DFT results

crystal; space group; case; method; remark; result; experiment
(112̄0)-oriented Sr₂Cl₂BrI surface; #160; 7.2 Å film; GGA-PBE; -; conduction band minimum below the vacuum level 2.12 eV; -
(110)-oriented rocksalt scandium nitride surface; #225; 11.1 Å film; RPBE; -; work function φ 2.95 eV; -
(112̄0)-oriented IGZO surface; #160; 6.7 Å film; GGA-PBE; -; surface energy γ 0.93 J m⁻²; -
ordered Mg₀.₈₇₅Zn₀.₁₂₅O; #10; F atom occupying an O lattice site (F_O) (site 4 of 4), 1 in 16; r²SCAN; -; "unit-cell edge length a 5.208 Å; b-axis lattice constant 3.006 Å; c-axis lattice parameter 9.969 Å; ⟨d⟩ from the doped site to its 6 NNs 2.216 Å; per-atom volume change ΔV/V_0 3.280 %"; -
Pb2ZrNbO6; P4/m; -; MACE-MPA-0 (machine-learned potential); -; "second-order elastic constant C44 39.35 GPa; frequency of the highest optical mode at Γ in the computed cell 582.9 cm-1; Voigt-Reuss-Hill Poisson ratio ν_VRH 0.348; longitudinal wave velocity of the polycrystalline aggregate 5.128 km/s; S-wave velocity of the polycrystalline material 2.474 km/s; elastic-constant Debye temperature T_D 341.5 K"; -
TiBiFe₂O₆; #146; -; r²SCAN; not the ground state; net magnetization 0.90 μ_B/atom; -
PbGeCl₄; #12; -; GGA-PBE; -; "ρ 4.367 g/cm3; average nearest-neighbour interatomic distance 2.885 Å; mean interatomic distance between germanium and its 8 nearest neighbouring atoms 2.905 Å"; -
PdNiSi2; Pmn21; -; WC; -; near-Fermi-level density of states (DOS, window half-width ≈ 0.2 eV) 0.289 states/eV per atom; -
(110)-oriented zincblende zinc sulfide surface; #216; 9.5 Å film; DFT-LDA; -; E_vac − E_VBM 6.06 eV; ionisation energy 7.5 eV ((110) face, photoemission)
BiTaSe4; -; sheet; GGA-PBEsol; -; "unit-cell edge length a 3.573 Å; b-axis lattice constant 6.764 Å; average nearest-neighbour interatomic distance 2.627 Å; separation of the outermost nuclei along the surface normal 3.450 Å; mean interatomic distance between bismuth and its 6 nearest neighbouring atoms 2.921 Å"; -
BiSbTe₃; #12; -; HSE; -; calculated VBM–CBM gap 0.28 eV; -
In₅Ga₃Te₂Se₂S₄; #156; -; r2SCAN+D3(BJ)-ATM; doubtful: the cell and its end members may not have kept one structure; energy of mixing ΔE_mix (reference states: In₄TeSeS₂ and Ga₄TeSeS₂, both in space group P3m1) 17.85 meV atom⁻¹; -